First-principles data

Task: estimate the rigid-ion Morse (force field) result for rutile GeO2 (P42/mnm) (-1% uniaxial strain along [001]).
Answer: strain energy 1.405 meV atom⁻¹ and uniaxial stress σ (positive in tension) -4.828 GPa

Task: estimate the HSE06 result for Mn₂FeSn (F4̄3m).
Answer: lowest optical phonon frequency at Γ (imaginary shown as negative) 121.1 1/cm

Task: estimate the GGA-PBEsol result for CuSc₂InN (P4/mmm).
Answer: compression modulus 118 GPa

As measured, Mn (I-43m) has a volume of 12.21 Å³/atom (298 K, diffraction).
Q: What does r²SCAN give for hcp Mn?
A: The average volume per atom is 10.4 Å³/atom.

Task: estimate the MACE-MPA-0 (machine-learned potential) result for ZnIn₄P₄Se (R3m).
Answer: formation energy from the elements -0.32 eV/atom

When BaO (Fm-3m) is measured, the static permittivity is 31.1 (two-terminal capacitance at 1 MHz).
Task: estimate the r2SCAN+D3(BJ)-ATM result for BaO (P6₃mc).
Answer: total (electronic + ionic) dielectric constant 15.1

Task: estimate the GGA-PBEsol result for Ba2HFI2 (P-4m2) (+1.6% uniaxial strain along [110], other dimensions held).
Answer: strain energy 1.402 meV atom⁻¹ and uniaxial stress σ (positive in tension) 0.995 GPa

Q: What does HSEsol give for Al6P3SbAs2 (Cm) (on the lattice of Ga6P3SbAs2)?
A: The calculated E_gap is 1.67 eV.

Task: estimate the GGA-PBEsol result for Cu₂GaScS₄ (I4̄2m) (on the lattice of Cu2GaAlS4).
Answer: lowest optical phonon frequency at Γ (imaginary shown as negative) 45.71 1/cm

Task: estimate the r²SCAN result for Ti₂LiSb₃ (P4̄m2) (on the lattice of Ti2ZnSb3).
Answer: basal-plane ρe-ph at room temperature 82.31 μΩ cm, phonon-limited resistivity along the c axis at room temperature 185.6 μΩ cm, electron-phonon coupling strength λ 0.439 and electronic MFP λe (T = 300 K) 2.969 nm

Task: estimate the AM05 result for Ga₄BAs₅ (R3m) (remark: doubtful: it includes the strain energy of another functional's geometry).
Answer: formation energy from the elements -0.15 eV/atom

Task: estimate the GGA-PBEsol result for LaAuAl (Imm2).
Answer: ν_VRH 0.321, longitudinal sound velocity vl (polycrystalline) 3.694 km s⁻¹, polycrystalline shear wave velocity 1.897 km s⁻¹ and Debye characteristic temperature from elastic data 223.2 K